Computed values

BaPt₄Mg (F4̄3m) / HSE06 hybrid DFT (remark: without LO-TO splitting) / highest zone-center phonon frequency: 205 cm⁻¹
SrCaPt3Zn (R3m), at 10 GPa / HSE06 hybrid DFT (remark: without LO-TO splitting) / highest zone-center phonon frequency: 263 cm⁻¹
MgGa₂TiO₆ (R3), lattice fixed to that of MgAl₂TiO₆ / HSE06 hybrid DFT (remark: without LO-TO splitting) / highest zone-center phonon frequency: 778 cm⁻¹
Sc₆S₂Se₂Te₅ (C2/m) / r²SCAN+D3(BJ) (remark: without LO-TO splitting) / highest zone-center phonon frequency: 339 cm⁻¹
HfPS (P4/nmm) / optB86b-vdW (remark: without LO-TO splitting) / highest zone-center phonon frequency: 359 cm⁻¹
scheelite-type zirconium germanate, (100) biaxial strain, ε = -1.6% / rigid-ion Morse (force field) (remark: without LO-TO splitting) / highest zone-center phonon frequency: 925 cm⁻¹ [measured: unstrained ZrGeO4 (I41/a): highest zone-centre phonon = 802 cm⁻¹ (powder, Raman spectroscopy)]
SrCo2Ga2 (I4/mmm) / SevenNet-0 (machine-learned potential) (remark: without LO-TO splitting) / highest zone-center phonon frequency: 268 cm⁻¹
Sb₃AlAs₄ (P3m1), lattice fixed to that of In₃AlAs₄ / r2SCAN meta-GGA (remark: without LO-TO splitting) / highest zone-center phonon frequency: 347 cm⁻¹